Calculated properties

## InGa3Al2N6 (space group P3m1), neutral In-on-Ga antisite (site 1 of 3), 36-atom cell
HSE06@PBE results
calculated largest gap near E_F: 2.078 eV
calculated energy gap between occupied and unoccupied states: 2.078 eV

## ilmenite-type CaSnO3
PBEsol+U results
calculated electronic band gap: 2.8 eV
observed: band gap 4.4 eV (powder, optical absorption)

## LaGe2TaO8 (space group I-4m2)
MACE-MPA-0+D3(BJ) (machine-learned potential) results
C44: 61.37 GPa
highest Γ-point phonon frequency of the simulation cell: 851.4 cm-1
Poisson's ratio (Voigt–Reuss–Hill average): 0.334
polycrystalline longitudinal sound velocity: 6.502 km/s
aggregate shear-wave velocity V_S: 3.249 km/s
Θ_D (elastic): 464.0 K

## CuSn5O6 (space group P4mm)
DFT (LDA) results
remark: doubtful
near-Fermi-level density of states (DOS, window half-width ≈ 0.4 eV): 0.140 states/eV per atom